First-principles data

| Compound | Space group | System | Theory | Remark | Calculated band gap [eV] | expt. |
|---|---|---|---|---|---|---|
| spinel FeCr2S4 | Fd-3m | - | r2SCANh | - | 1.38 | - |
| tetragonal thallium indium telluride | I4/mcm, tetragonal | - | r2SCAN0 | - | 2.04 | band gap = 0.86 eV (indirect) |
| Mg3Sb2 | P-3m1 | - | r2SCAN+D3 | - | 0.57 | band gap = 0.82 eV (α, 298 K) |
| Zn2PN3 | Cmc21, orthorhombic | - | B3LYP | - | 4.36 | band gap = 4.2 eV (powder, N K-edge X-ray emission and absorption spectroscopy) |
| CsLaP4O12 | P21, monoclinic | - | HSE06+D3 | - | 7.26 | - |
| pyrite-type zinc disulfide | - | on the r2SCAN structure | HISS | - | 3.03 | band gap = 2.7 eV |
| TlPbI3 (thallium lead triiodide) | Cmcm, orthorhombic | on the r2SCAN+rVV10 structure | LC-ωPBE | - | 6.99 | optical gap = 2.17 eV (at an unstated temperature, by optical absorption, on a single crystal) |
| vacancy-ordered double perovskite Rb2TeBr6 | Fm-3m | on the r2SCAN+rVV10 structure | QSGW with the vertex | - | 3.36 | band gap = 2.19 eV (experimental optical value tabulated in a review) |
| inverse spinel cobalt gallate | Imma, orthorhombic | on the r2SCAN+U structure | HSE06 | - | 2.65 | CoGa2O4 (spinel, Fd-3m): optical gap = 3.55 eV (single crystal, pseudo-direct, optical absorption) |
| spinel silver orthomolybdate | - | - | rVV10 | - | 1.73 | optical gap = 3.38 eV (the highest of five samples, the lowest being 3.30 eV, at an unstated temperature, by diffuse reflectance, on a powder) |
| antifluorite dipotassium telluride | - | on the r2SCAN+rVV10 structure | B3LYP | - | 3.38 | - |
| yellow-phase caesium lead triiodide | - | on the r2SCAN+rVV10 structure | r2SCANh | - | 3.35 | - |
| NaCeP2Se6 | P21/c, monoclinic | on the r2SCAN+rVV10 structure | LC-ωPBE | - | 7.77 | - |
| tetragonal CsPb2Br5 | - | - | HSEsol | - | 3.81 | optical gap = 3.4 eV (tetragonal layered, single crystal, UV-vis absorption) |
| monoclinic NaSbS2 | C2/c | on the r2SCAN structure | HSE06 | - | 1.58 | optical gap = 1.73 eV (at room temperature, by diffuse reflectance, on a powder) |
| dilithium tungstate-I | - | - | B3LYP | - | 7.06 | optical gap = 4.1 eV (direct allowed Tauc fit, UV-Vis Kubelka-Munk Tauc plot) |
| Sm2O3 | C2/m | - | r2SCAN0 | 4f levels left out | 6.36 | Sm2O3 (B-form, C2/m): optical gap = 5.04 eV (film, 298 K, UV absorption edge) |
| Cu2MgSiS4 | Pmn21, orthorhombic | on the r2SCAN structure | r2SCANh | - | 2.95 | band gap = 3.2 eV (orthorhombic) |
| CsYCdSe3 (cesium yttrium cadmium selenide) | Cmcm, orthorhombic | - | HSEsol | - | 3.07 | optical gap = 2.54 eV (for light along the 11.1 Å axis, at an unstated temperature, by optical absorption, on a single crystal) |
| BaGa4Se7 (BGSe) | Pc, monoclinic | - | HSE06 | - | 2.56 | band gap = 2.91 eV (80 K) |
| fersmite (calcium metaniobate) | - | - | r2SCAN0 | - | 6.54 | - |
| B6P (boron subphosphide) | R-3m, rhombohedral | - | HSEsol | - | 3.25 | band gap = 3.35 eV |
| NaInTe2 (sodium indium telluride) | I4/mcm, tetragonal | - | PBE+D3 | - | 0.52 | - |
| SrCd2Sb2 (strontium cadmium antimonide) | P-3m1, trigonal | - | BEEF-vdW | - | 0.00 | - |
| monoclinic chromous sulfide | - | - | LAK | - | 0.94 | - |
| 2H-tungsten(IV) selenide | P63/mmc, hexagonal | on the r2SCAN+rVV10 structure | GLLB-SC | - | 1.58 | band gap = 1.2 eV (n-type) |
| CdI2-type cobaltous iodide | - | on the r2SCAN+U+rVV10 structure | CAM-B3LYP | - | 5.48 | - |
| KV2O4(IO3)3 | Ima2 | - | r2SCANh | - | 2.63 | - |
| Ba2YInSe5 | Cmc21 | - | HSE06+D3 | - | 2.06 | band gap = 2.31 eV (powder, diffuse reflectance) |
| boron trisulfide-I | - | - | SCAN | - | 2.44 | B2S3 (phase not stated): band gap = 3.7 eV |
| Ba2ZrS4 (barium zirconium sulfide) | I4/mmm, tetragonal | - | B3LYP | - | 1.89 | - |
| Cr3Si | Pm-3n | - | LAK | - | 0.00 | band gap = 0 eV (A15, metallic, no gap) |